DFT (r2SCAN) predicts that 211 MAX phase AlNb2C has a density of states within about 0.2 eV of the Fermi level of 0.376 states/eV per atom.
DFT (LDA) predicts that Heusler GaNi2Ta has a density of states within about 0.2 eV of the Fermi level of 0.526 states/eV per atom and a mean Fermi velocity of 3.792 10⁵ m/s.
In experiments on Sc (P63/mmc), the shear modulus is 29.1 GPa (α, close-packed hexagonal, 300 K), the Young's modulus is 74.4 GPa (α, 300 K), the C11 is 99.3 GPa (single crystal) and the C12 is 44.8 GPa (single crystal, 300 K). DFT (r2SCAN) predicts that hcp Sc has a density of states within about 0.2 eV of the Fermi level of 1.931 states/eV per atom, a mean Fermi velocity of 2.365 10⁵ m/s, a shear modulus (Hill average) of 27.93 GPa, a Young's modulus (Hill average) of 71.68 GPa, an elastic constant C11 of 99.04 GPa and an elastic constant C12 of 43.83 GPa.
DFT-PBEsol predicts that hcp Hf in P63/mmc (pressure: 4 GPa) has a density of states within about 0.2 eV of the Fermi level of 0.785 states/eV per atom, a mean Fermi velocity of 3.507 10⁵ m/s, a Drude plasma energy (mean over directions) of 4.324 eV, a Drude plasma energy (in the basal plane) of 4.218 eV, a Drude plasma energy (along c) of 4.527 eV and a resistivity times mean free path, ρλ (mean over directions) of 13.39 10⁻¹⁶ Ω m².
SCAN gives AlBNSb in R3m (in the AlBNAs lattice) a density of states within about 0.2 eV of the Fermi level of 0.124 states/eV per atom.
DFT-PBEsol gives VHf2CN2 in P3m1 a density of states within about 0.2 eV of the Fermi level of 0.384 states/eV per atom, a shear modulus (Hill average) of 178.7 GPa, a Young's modulus (Hill average) of 438.9 GPa, an elastic constant C11 of 492.2 GPa, an elastic constant C12 of 131.5 GPa and an elastic constant C13 of 176.3 GPa.
PBE+SOC gives PbSn2 in Fm-3m a density of states within about 0.2 eV of the Fermi level of 0.416 states/eV per atom.
In experiments on unstrained Pd (Fm-3m), the plasma energy is 6.5 eV (crystalline, Drude range up to 0.16 eV, damping 0.16 eV, optical), the plasma energy is 5.67 eV (from infrared Drude fit, optical) and the plasma energy is 5.5 eV. DFT (LDA) predicts that Pd (+2.4% strain along [001], no Poisson relaxation) has a density of states within about 0.2 eV of the Fermi level of 2.183 states/eV per atom, a mean Fermi velocity of 2.930 10⁵ m/s, a Drude plasma energy (mean over directions) of 7.305 eV, a Drude plasma energy (in the basal plane) of 7.297 eV, a Drude plasma energy (along c) of 7.320 eV and a resistivity times mean free path, ρλ (mean over directions) of 4.097 10⁻¹⁶ Ω m².